trigonal Co9CuSn2 intermetallic (P-3m1); r2SCAN; magnetization M 1.21 μB per atom
tetragonal germanium(IV) selenide (I-42d), -0.5% biaxial strain in the (110) plane; LDA (remark: doubtful: it relaxed to a cell whose proportions differ from the given one's by over 8%); atomic volume 25.1 Å³/atom
monoclinic Ag2Bi2S3Se3Sr2 (Pm); r2SCAN; unit-cell parameter a 8.537 angstrom; cell length b 4.159 angstrom; unit-cell edge length c 9.121 angstrom; density ρ 6.023 g cm⁻³; average nearest-neighbor distance ⟨dNN⟩ 2.779 angstrom; β (conventional cell) 103.5 °
delafossite CuGaO2 (R-3m), +0.75% uniaxial strain along [11-20]; r2SCAN; atomic volume 11.0 Å³/atom [lab value: unstrained CuGaO2 (R-3m): volume 11.32 Å³/atom (diffraction)]
triclinic C6H3F5O3Se (P-1), at 1 GPa; r2SCAN+D3(BJ); unit-cell parameter a 4.571 angstrom; cell length b 5.021 angstrom; unit-cell edge length c 16.82 angstrom; density ρ 2.587 g cm⁻³; average nearest-neighbor distance ⟨dNN⟩ 1.278 angstrom; minimum first-shell distance around Se 1.656 angstrom
VRuCoSi3 (Pmm2); PBEsol; enthalpy of formation -0.43 eV/atom
monoclinic S2Se4Sn2Zr (Cm), at 2 GPa; ωB97X; calculated lowest direct band-gap energy E_dir 5.740 eV
tetragonal vanadium platinum germanide (VPt7Ge2) (I4/mmm); PBEsol; atomic volume 15.7 Å³/atom
orthorhombic lanthanum cobalt oxide (La2Co2O5) (Pbam); PBEsol; magnetization M 0.31 μB per atom
ZrCoZn5 (P4/mmm); r2SCAN; enthalpy of formation -0.12 eV/atom
Be2Pb5S5Se2 (Cm); SevenNet-l3i5 (machine-learned potential); bulk elastic modulus 17 GPa
KInTe (Cmcm); PBEsol; enthalpy of formation -0.65 eV/atom